formula, space group, case, lab value, method, remark, result
HfCo6Ge4Si2, #187, -, -, TPSS, -, density of states within about 0.4 eV of the Fermi level 0.610 states/eV per atom
FeRhO4, -, "atomically thin sheet, lattice fixed to that of FeCoO4", -, DFT (LDA), -, density of states within about 0.2 eV of the Fermi level 0.776 states/eV per atom; spin polarisation near the Fermi level -39.72 %; largest spin moment on one atom 1.865 μB
VNbC2, #187, (0001) plane strained biaxially by -3%, -, revPBE, -, "density of states within about 0.2 eV of the Fermi level 0.601 states/eV per atom; mean Fermi velocity 3.372 10⁵ m/s; energy relative to the unstrained cell 28.90 meV/atom; mean in-plane stress, positive in tension -15.66 GPa"
Ta3Pb, #223, -, -, DFT-PBEsol, -, density of states within about 0.2 eV of the Fermi level 1.046 states/eV per atom
rhombohedral GeSe, -, -, "GeSe (orthorhombic, Pnma): band gap = 1.1 eV (indirect)", GW (G0W0 from PBE), "doubtful: the step to a band edge, which was taken from another method's bands, may not hold here", calculated band gap 0.17 eV
CaTiO3, #221, lattice fixed to that of SrTiO3, "unstrained CaTiO3 (perovskite, Pnma): bulk modulus = 177 GPa (adiabatic)", DFT-r2SCAN, -, bulk modulus 162 GPa
SnTiO3, #38, at 10 GPa, -, DFT-PBE, -, mean electron effective mass 0.81 electron masses
Si4CGe3, #38, under uniaxial strain of -0.5% in the [010] direction, -, DFT-PBEsol, -, longest distance from C to its first shell of neighbours 2.120 Å; mean transverse strain 0.127 %
BaFe2PbO6, #123, (001) plane strained biaxially by -0.8%, -, DFT-PBE, -, "largest spin moment on one atom 2.857 μB; mean in-plane stress, positive in tension -2.018 GPa"
CuZn4, #12, under uniaxial strain of +1% in the [100] direction, -, MACE-MPA-0 (machine-learned potential), -, volume 14.0 Å³ per atom
β-NaFeO2-type MgSiN2, -, under uniaxial strain of +1% in the [100] direction, -, DFT-PBE, -, "energy relative to the unstrained cell 0.791 meV/atom; uniaxial stress, positive in tension 2.439 GPa"
Pd, -, at 1.5 GPa, Pd (Fm-3m) at ambient pressure: volume = 14.75 Å³/atom (diffraction), PET-OMat-S (machine-learned potential), -, volume 15.2 Å³ per atom
Sb2Te3, -, "atomically thin sheet, in-plane εxx = εyy = -1.5%", -, DFT (LDA), -, ionization potential 4.98 eV
Cu, Fm-3m, +0.8% biaxial strain in the (001) plane, -, DFT-PBE, doubtful, "mean in-plane stress, positive in tension 0.870 GPa"
In3Cu5O4, #6, -, -, SevenNet-l3i5 (machine-learned potential), doubtful: it relaxed to a cell whose proportions differ from the given one's by over 8%, formation energy -0.46 eV per atom
rock-salt InSe, -, -, -, MACE-MPA-0 (machine-learned potential), -, volume 26.5 Å³ per atom
PtPd2Cd, C2/m, +0.75% biaxial strain in the (100) plane, -, DFT-PBEsol, -, "density of states within about 0.2 eV of the Fermi level 0.870 states/eV per atom; mean Fermi velocity 3.241 10⁵ m/s; mean in-plane stress, positive in tension 2.070 GPa"
Cd2SeTe, #166, -, -, WC, -, density of states within about 0.2 eV of the Fermi level 0.326 states/eV per atom; mean Fermi velocity 4.680 10⁵ m/s
rock-salt GaN, #225, -, "GaN (P63mc): transverse speed of sound = 4.444 km/s (single crystal, average of measured single-crystal elastic constants), Debye temperature = 600 K (298 K)", DFT-PBE, -, transverse speed of sound in a polycrystal 4.422 km/s; elastic Debye temperature 682.2 K
fluorite-type PtAl2, Fm-3m, +2% biaxial strain in the (001) plane, -, MACE-MPA-0 (machine-learned potential), -, "energy relative to the unstrained cell 5.471 meV/atom; mean in-plane stress, positive in tension 2.592 GPa"
Ni2MoWSi8, #21, -, -, DFT-PBE, -, density 6.458 g/cm³; mean distance to the nearest neighbour 2.551 Å; lattice constant a 8.002 Å; lattice constant b 8.996 Å; lattice constant c 4.442 Å; mean distance from the Ni site to its 14 nearest neighbours 2.779 Å
GeY3SbS7, #156, -, -, vdW-DF-cx, -, hole mass (harmonic mean over directions) 1.175 m_e
ErNbO4, I-4m2, -, -, PBEsol+U, -, net magnetic moment 0.50 μB per atom
ScGeBi3Se7, P3m1, +3.6% shear strain between [0001] and [11-20], -, r2SCAN+rVV10, -, mean distance to the nearest neighbour 2.791 Å; shortest distance from Ge to its first shell of neighbours 2.790 Å; longest distance from Ge to its first shell of neighbours 2.842 Å
WMoO6, #65, at 15 GPa, -, HSEsol, -, calculated band gap 1.26 eV
In2GaP3, #44, -, -, rSCAN, -, calculated smallest direct gap 1.252 eV
NbSiC2, #156, under uniaxial strain of -2% in the [11-20] direction, -, DFT-PBEsol, -, "density of states within about 0.4 eV of the Fermi level 0.255 states/eV per atom; energy relative to the unstrained cell 4.603 meV/atom; uniaxial stress, positive in tension -5.492 GPa"
TaNbCo6, #187, under uniaxial strain of -1.5% in the [11-20] direction, -, PET-OMat-S (machine-learned potential), -, "energy relative to the unstrained cell 2.400 meV/atom; uniaxial stress, positive in tension -4.330 GPa"
TaSnTe4, -, atomically thin sheet, -, PET-OMat-S (machine-learned potential), -, formation energy -0.24 eV per atom
Mo2Co, #225, at 6 GPa, -, DFT (LDA), -, density of states within about 0.2 eV of the Fermi level 1.203 states/eV per atom; mean Fermi velocity 3.550 10⁵ m/s
TiSiO4, #14, lattice fixed to that of SnSiO4, -, DFT-PBEsol, -, mean electron effective mass 2.07 electron masses
Ta2Nb2CN3, Cm, -, -, DFT (LDA), doubtful: it includes the strain energy of another functional's geometry, formation energy -0.81 eV per atom